Simulation summary

[PBE] MnCo3 (R-3m), -0.5% biaxial strain in the (0001) plane: net spin moment = 1.99 μB per atom [experiment: unstrained Co0.75Mn0.25 (alloy, Fm-3m): saturation moment per atom 0.5 μB (magnetisation)]
[MS2] F6FeZr (Fm-3m, No. 225), in the MnZrF6 lattice: net spin moment = 0.50 μB per atom
[r²SCAN] MnFe7 (Cmmm): net spin moment = 2.21 μB per atom
[revPBE] trichromium silicide (Fm-3m, No. 225), +1% equibiaxial strain in (110) (remark: doubtful): net spin moment = 0.48 μB per atom
[HSE06] cubic manganese hexafluorozirconate (Fm-3m, No. 225): net spin moment = 0.62 μB per atom
[PBEsol] Co11Ti5 (P4mm, No. 99), -0.8% equibiaxial strain in (100): net spin moment = 0.40 μB per atom
[PBEsol] MnPd2Pt2Ru3 (Pmmm, No. 47) (remark: not the ground state): net spin moment = 0.15 μB per atom
[WC] NaCl-type thulium nitride: net spin moment = 1.00 μB per atom